With PET-MAD-S 1.6 (machine-learned potential), we obtain for LiAgLuBiTe₄ (space group P2/m) a V/N of 28.9 Å³ per atom. With HSE06, we obtain for trigonal La$_2$Pd$_3$NiAl$_2$ (space group P3m1) a calculated electronic band gap of 0.00 eV. Calculations on cubic TaNiSi (space group F-43m) with HSE06 yield a bulk modulus K of 205 GPa. Calculations on orthorhombic ScMgAl (space group Imma) with optB88-vdW yield a mean density of states in a window of roughly ±0.2 eV centred on E$_F$ of 0.990 states/eV per atom. With BEEF-vdW, we obtain for Mg2Sn4S5Se (space group Pmm2) (remark: doubtful: the gap is so narrow that the bands may be inverted) a hole effective mass (harmonic mean over directions) of 0.240 m₀. With rVV10, we obtain for monoclinic InSbS$_4$ (space group P2/m) a lowest zone-center optical phonon frequency (negative if imaginary) of 64.17 1/cm. Calculations on B8 aluminum arsenide (+1% uniaxial strain parallel to [0001]) with LDA yield a mean density of states in a window of roughly ±0.2 eV centred on E$_F$ of 0.215 states/eV per atom, a mean Fermi velocity ⟨v$_F$⟩ of 6.457 10⁵ m/s, an E(ε) − E(0) of 0.673 meV atom⁻¹ and a tension-positive uniaxial stress of 1.128 GPa. With r²SCAN, we obtain for tetragonal Cs$_2$SeF$_2$Cl$_4$ (space group I4/mmm) (+1.5% uniaxial strain parallel to [110]) a lattice parameter a of 7.166 Å, a length of lattice vector c of 10.26 Å, a density of 3.306 g/cm3, an average distance from each atom to its closest neighbor of 2.520 Å, a shortest center-to-vertex distance in the Se coordination polyhedron of 1.914 Å and a longest Se–neighbour distance in the first coordination sphere of 1.914 Å. Calculations on anticotunnite lithia with HSE06+BSE yield an E$_b$ (lowest direct exciton) of 0.950 eV, a first bright exciton energy E$_X$ of 6.558 eV and a RI at 589 nm (incl. excitons) of 1.809. When Li2O (Fm-3m) is measured, the refractive index is 1.644 (at 589 nm, handbook value). With HSE06, we obtain for trigonal SnSiC (space group P-3m1) (-1.5% uniaxial strain parallel to [1-100]) an E(ε) − E(0) of 2.636 meV atom⁻¹ and a tension-positive uniaxial stress of -3.189 GPa. With PBEsol, we obtain for cubic IrPdSi (space group F-43m) (remark: without LO-TO splitting) a maximum zone-center phonon frequency (no LO-TO splitting) of 366 1/cm. With optB88-vdW, we obtain for orthorhombic SrMgIn$_4$Pd$_2$ (space group Immm) (remark: doubtful: it includes the strain energy of another functional's geometry) an E$_{mix}$ (ref. SrMg$_5$Pd$_2$ and SrIn$_5$Pd$_2$, both Immm) of -62.30 meV atom⁻¹. With r²SCAN, we obtain for pyrite-type ruthenium disulphide (space group Pa-3) (at 9 GPa) a V/N of 14.2 Å³ per atom. As measured, RuS2 (Pa-3) at ambient pressure has a volume of 14.72 Å³/atom (diffraction). With r²SCAN, we obtain for rhombohedral ordered Cd$_{0.4}$Zn$_{0.6}$Se$_{0.8}$Te$_{0.2}$ (space group R3m) a conduction-band effective mass of 0.09 m₀. Calculations on orthorhombic ordered Sc$_{0.75}$In$_{0.25}$N (space group Pmmm) ((010)-plane biaxial strain: -1.2%) with PET-OMat-S+D3(BJ) (machine-learned potential) yield a lowest zone-center optical phonon frequency (negative if imaginary) of 142.2 1/cm. With HSE06, we obtain for hexagonal Ru$_2$N (space group P6$_3$/mmc) a calculated electronic band gap of 0.00 eV. With PET-OMAD-S (machine-learned potential), we obtain for W2GeP (space group P4mm) a bulk modulus K of 219 GPa. Calculations on rhombohedral YTaC$_2$ (space group R-3m) with PET-OMat-S (machine-learned potential) yield a lowest zone-center optical phonon frequency (negative if imaginary) of 121.1 1/cm. With r²SCAN+D3(BJ), we obtain for cubic silicon nitride (+3.6% shear, axes [001] and [110]) a lowest zone-center optical phonon frequency (negative if imaginary) of 316.6 1/cm, a mean high-frequency relative permittivity of 4.889 and a zero-frequency electronic refractive index (directional average) of 2.211. As measured, unstrained Si3N4 (amorphous) has an electronic permittivity of 4.2. As measured, unstrained Si3N4 (phase not stated) has a refractive index of 2.1 (crystalline). With HSE06, we obtain for cubic manganese aluminum (MnAl) (space group Pm-3m) ((111)-plane biaxial strain: -1%) a lowest zone-center optical phonon frequency (negative if imaginary) of 278.7 1/cm. With HSE06, we obtain for CdNbNi2 (space group P4/mmm) a mean density of states in a window of roughly ±0.2 eV centred on E$_F$ of 0.518 states/eV per atom. With PBEsol, we obtain for zincblende zinc telluride (at 2 GPa) (remark: doubtful) a lattice thermal conductivity (κ$_{xx}$ + κ$_{yy}$ + κ$_{zz}$)/3 at 300 K of 21.95 W/(m·K) and a lattice thermal conductivity (κ$_{xx}$ + κ$_{yy}$ + κ$_{zz}$)/3 at 300 K with one isotope per element of 23.36 W/(m·K). As measured, ZnTe (F-43m) at ambient pressure has a thermal conductivity of 18 W/(m K) (300 K). With HSE06, we obtain for Ti4Cd3 (space group P6/mmm) (remark: doubtful) a V/N of 18.5 Å³ per atom. With rev-vdW-DF2, we obtain for rhombohedral GaAlO$_3$ (space group R3m) (at 1 GPa) a V/N of 9.9 Å³ per atom.